- AgSbS in Pnma: r²SCAN formation energy -0.1 eV per atom
- TiGeTe4 in Cmc21: r2SCAN+D4 formation energy -0.4 eV per atom
- Ga₂Ca₂GeO₇ in P2₁: HSE06 formation energy -2.4 eV per atom
- B2 GaRu: r²SCAN formation energy -0.3 eV per atom; vs experiment: formation enthalpy = -70.8 kJ/mol (powder, high-temperature direct synthesis calorimetry)
- cubic double perovskite barium zinc tungstate: r2SCAN+U formation energy -2.7 eV per atom
- La₄Si₃ in I4̄3d: r²SCAN formation energy -0.8 eV per atom
- ZrS₅ in Cmcm: rev-vdW-DF2 formation energy -0.8 eV per atom
- ditungsten trinitride (W₂N₃) in Cm: r2SCAN+rVV10 formation energy -0.6 eV per atom
- Ni₂YLiGe₂ in Pmc2₁: r²SCAN formation energy -0.6 eV per atom
- Nb₅TiC₅ in Cm: PBEsol formation energy -0.8 eV per atom
- OsAsSe in P2₁/c: r²SCAN formation energy -0.3 eV per atom
- YTiSbO6 in P312: r2SCAN+rVV10 formation energy -2.9 eV per atom
- Ta₄HfBa₃O₁₅ in Pc: r²SCAN formation energy -3.4 eV per atom
- Zr₄PbS₈ in R3̄m: r²SCAN formation energy -1.6 eV per atom
- TiScO in P4/nmm, no spin: r²SCAN formation energy -2.1 eV per atom
- TiHf₃N in C2/m: r²SCAN formation energy -0.8 eV per atom
- ScZr2In in P4/mmm: PBEsol formation energy -0.3 eV per atom
- AlCo₆Mn₅ in P3̄m1: r²SCAN formation energy -0.2 eV per atom
- AlSbO3 in R3m: r²SCAN formation energy -2.2 eV per atom
- thallium monoiodide (TlI) in Fm3̄m: r2SCAN+rVV10 formation energy -0.7 eV per atom; vs experiment: TlI (Cmcm): formation enthalpy = -29.6 kcal/mol, or -0.642 eV/atom (single crystal, 298 K)
- InAlP2 in P-4m2: HSE06 formation energy -0.5 eV per atom
- Al₁₇La₂ in R3̄m: r2SCAN+rVV10 formation energy -0.2 eV per atom
- Li₂CoTi₄O₂₀As₄ in P1: r2SCAN+U formation energy -2.3 eV per atom
- BiGa₂₄Nb₇ in P4/mmm: r²SCAN formation energy -0.2 eV per atom